When metallic silver (Ag) is calculated with PBE, the density of states N(E) averaged over approximately EF ± 0.2 eV is 0.275 states/eV per atom, the average electron speed at the Fermi level is 13.90 10⁵ m/s, the Voigt–Reuss–Hill shear modulus is 27.09 GPa, the Young's modulus E in the Hill approximation is 73.96 GPa, the elastic modulus C11 is 110.8 GPa and the elastic modulus C12 is 81.67 GPa. In the lab, it shows a shear modulus of 30.3 GPa (293 K, isotropic aggregate), a Young's modulus of 81 GPa, a C11 of 124 GPa (fcc, 298 K) and a C12 of 91.5 GPa (single crystal, 293 K, ultrasonic).

When InSc₇N₈ (P2/m) is calculated with PET-OMat-S+D3(BJ) (machine-learned potential), the Voigt–Reuss–Hill shear modulus is 145.1 GPa, the Young's modulus E in the Hill approximation is 351.0 GPa, the Poisson's ratio (Voigt–Reuss–Hill average) is 0.209, the longitudinal wave velocity of the polycrystalline aggregate is 8.951 km/s, the isotropic aggregate VS is 5.426 km/s and the θD from the mean sound velocity is 793.1 K.

When AlCuIr (C2/m) (under an applied pressure of 4 GPa) is calculated with revPBE, the density of states N(E) averaged over approximately EF ± 0.2 eV is 0.507 states/eV per atom.

We ran r2SCAN on CrTiSb₂ (P3̄m1) (remark: doubtful) and found that its theoretical bandgap is 0.00 eV.

We ran PBEsol on CoRu₃ (Pmm2) and found that its density is 11.95 g/cm³, its avg. NN distance rNN is 2.565 Å, its unit-cell parameter a is 2.661 Å, its b is 4.149 Å, its lattice parameter c is 4.558 Å and its ⟨d⟩ from the Co site to its 12 NNs is 2.603 Å.

We ran PBE on GeSi₁₁ (Pmm2) and found that its formation energy from the elements is 0.01 eV atom⁻¹.

We ran r2SCAN on W₂Ta₂Ge₃Si₅ (Pm) (+2.4% strain applied along the [001] axis) and found that its unit-cell parameter a is 4.645 Å, its b is 4.633 Å, its lattice parameter c is 8.253 Å, its density is 10.17 g/cm³, its avg. NN distance rNN is 2.664 Å and its shortest bond length from Ge to its first coordination sphere is 2.672 Å.

When rutile-type silicon(IV) oxide is calculated with AM05, the theoretical bandgap is 5.41 eV. As measured, it has an optical gap of 8.75 eV (single crystal, 290 K, optical absorption threshold).

When rutile hafnium(IV) oxide (P4₂/mnm) (-3% (001) biaxial strain) is calculated with LDA, the theoretical bandgap is 3.97 eV. As measured, unstrained HfO2 (phase not stated) has a band gap of 5.8 eV.

We ran PBEsol on WHfN₂ (P6̄m2) and found that its unit-cell parameter a is 2.920 Å, its lattice parameter c is 5.852 Å, its density is 15.00 g/cm³, its avg. NN distance rNN is 2.190 Å, its shortest bond length from W to its first coordination sphere is 2.146 Å and its longest W–neighbour distance in the first coordination sphere is 2.146 Å.

When Sr2BiVO6 (P4/mmm) is calculated with PBE+U (remark: not the ground state), the density of states N(E) averaged over approximately EF ± 0.2 eV is 0.051 states/eV per atom, the spin polarization near the Fermi level is 2.65 % and the largest local spin magnetic moment μ_spin is 0.994 Bohr magnetons.

When CrW₃Hf₉As (P6₃/mmc) is calculated with PBE, the cell volume per atom is 20.0 Å³/atom.